DFT results

Crystal	Space group	observed	Functional	ΔHf [eV atom⁻¹]
W2In2O7	No. 2	-	DFT (r2SCAN)	-1.91
PtRb2Cl4F2	No. 139	-	r²SCAN+rVV10	-1.80
Na2SnO6H6	No. 148	-	r²SCAN+rVV10	-1.46
Al3Ag3Os2	No. 123	-	DFT (r2SCAN)	-0.28
TlK3F4	No. 221	-	DFT (LDA)	-2.62
Tl4BS3Br	No. 8	-	DFT-PBEsol	-0.44
NH4SnF3	No. 8	-	HSE06+D3	-1.40
β-Si3N4	P63/m	formation enthalpy = -828 kJ/mol (powder, 298.15 K, fluorine combustion calorimetry)	DFT (r2SCAN)	-1.28
Hg3Ge3Si5O17	No. 5	-	DFT (r2SCAN)	-2.21
Ir7Mg4As6	No. 229	-	DFT (r2SCAN)	-0.50
chalcopyrite CdSiAs2	-	formation enthalpy = -74.5 kJ/mol	hybrid DFT (HSE06)	-0.19
Nb5Sb2Te2	No. 12	-	r²SCAN+rVV10	-0.43